Lattice constant c: theory against experiment

### CsEuS2 (R-3m)
| source | value | notes |
|---|---|---|
| lab | 24.026 Å | - |
| GGA-PBEsol | 23.68 Å | calculated |

### Nb3Ga2 (P4/mbm)
| source | value | notes |
|---|---|---|
| lab | 3.5 Å | diffraction |
| GGA-PBEsol | 3.477 Å | calculated |
| GGA-PBE | 3.516 Å | calculated |
| r²SCAN | 3.508 Å | calculated |

### Lu2C3N6 (R-3c)
| source | value | notes |
|---|---|---|
| lab | 29.367 Å | 293 K, diffraction |
| r²SCAN | 29.46 Å | calculated |
| HSE06 | 29.38 Å | calculated |

### Rb2NaMnF6 (I4/mmm)
| source | value | notes |
|---|---|---|
| lab | 8.66 Å | tetragonal distorted elpasolite |
| r²SCAN | 8.706 Å | calculated |
| PBE+U | 8.87 Å | calculated |
| HSE06 | 8.791 Å | calculated |